SevenNet-l3i5 (machine-learned potential) run on delta-tungsten mononitride (#187) (remark: without LO-TO splitting) finished: maximum zone-center phonon frequency (no LO-TO splitting) = 260 1/cm
revPBE+D3(BJ) run on dibismuth tritelluride (Bi2Te3) (#166) finished: bulk modulus B = 41 GPa [measured: bulk modulus 32.5 GPa (alpha, rhombohedral tetradymite)]
rSCAN run on VRuSi (F-43m) finished: ΔH_f = -0.30 eV/atom
PBE+D3(BJ) run on dimagnesium silicate (Mg2SiO4) (#164), +2% uniaxial strain parallel to [0001] finished: average electron effective mass = 0.39 m_0